First-principles data

At the r²SCAN level, beta-NbNO shows a density of 6.347 g/cm³, a mean distance to the nearest neighbour of 2.008 Å, a lattice constant a of 4.982 Å, a lattice constant b of 5.040 Å, a lattice constant c of 5.197 Å and a β of the conventional cell of 99.73 °. Measurements on NbNO (P21/c) find a = 4.97, b = 5.033, c = 5.193 Å (298 K, X-ray diffraction, on the paper's own axes).
At the r2SCAN+rVV10 level, W₃Te₅S in Cm, No. 8 shows a density of 9.081 g/cm³, a mean distance to the nearest neighbour of 2.582 Å, a lattice constant a of 6.024 Å, a lattice constant b of 10.43 Å, a lattice constant c of 7.368 Å and a β of the conventional cell of 105.2 °.
At the rVV10 level, germanium(II) sulfide in P2₁/m, No. 11 shows a density of 3.508 g/cm³, a mean distance to the nearest neighbour of 2.285 Å and a mean distance from Ge to its 4 nearest neighbours of 2.421 Å. In experiments on GeS (amorphous), the density is 3.31 g/cm³ (freshly precipitated powder).
At the r²SCAN level, Cs₂RbScF₆ in Fm-3m, No. 225 shows a density of 4.117 g/cm³, a mean distance to the nearest neighbour of 2.345 Å, a lattice constant a of 9.372 Å and a mean distance from the Sc site to its 6 nearest neighbours of 2.018 Å.
According to r²SCAN, BaMgC₄ in Cmmm, No. 65 has a density of 2.952 g/cm³, a mean distance to the nearest neighbour of 1.691 Å, a lattice constant a of 5.695 Å, a lattice constant b of 7.162 Å, a lattice constant c of 5.783 Å and a mean distance from the Ba site to its 10 nearest neighbours of 2.940 Å.
According to HSE06, Be₂HgZnSe₄ in P3m1, No. 156 has a density of 5.823 g/cm³, a mean distance to the nearest neighbour of 2.334 Å, a lattice constant a of 3.881 Å, a lattice constant c of 13.12 Å and a mean distance from the Se site to its 4 nearest neighbours of 2.415 Å.
According to r²SCAN, Zr₄PdAg₃ in P4/mmm, No. 123 has a density of 8.555 g/cm³, a mean distance to the nearest neighbour of 2.979 Å, a lattice constant a of 3.031 Å, a lattice constant c of 16.80 Å and a mean distance from the Zr site to its first shell of neighbours of 3.105 Å.
According to r²SCAN, chalcopyrite Ga₀.₅Al₀.₅P has a density of 3.233 g/cm³, a mean distance to the nearest neighbour of 2.365 Å, a lattice constant a of 5.461 Å, a lattice constant c of 10.93 Å and a shortest distance from Ga to another atom of 2.365 Å.
According to r²SCAN, V₅Pd in Cmmm, No. 65 has a density of 7.440 g/cm³, a mean distance to the nearest neighbour of 2.499 Å, a lattice constant a of 4.373 Å, a lattice constant b of 12.27 Å, a lattice constant c of 3.003 Å and a mean distance from the Pd site to its 14 nearest neighbours of 2.791 Å.
At the r²SCAN level, Ga₂Al₅P₄As₃ in R3m, No. 160 shows a density of 3.443 g/cm³, a mean distance to the nearest neighbour of 2.390 Å, a lattice constant a of 3.930 Å, a lattice constant c of 67.40 Å and a mean distance from the As site to its 4 nearest neighbours of 2.433 Å.
According to r²SCAN, Pb4ZnSSe4 in R3m has a density of 6.070 g/cm³, a mean distance to the nearest neighbour of 2.717 Å, a lattice constant a of 4.105 Å, a lattice constant c of 69.86 Å and a mean distance from the Pb site to its 4 nearest neighbours of 2.982 Å.
At the r²SCAN level, ZrCu₅Ga in P4/mmm, No. 123 shows a density of 7.815 g/cm³, a mean distance to the nearest neighbour of 2.503 Å, a lattice constant a of 4.286 Å, a lattice constant c of 5.536 Å and a mean distance from the Cu site to its first shell of neighbours of 2.733 Å.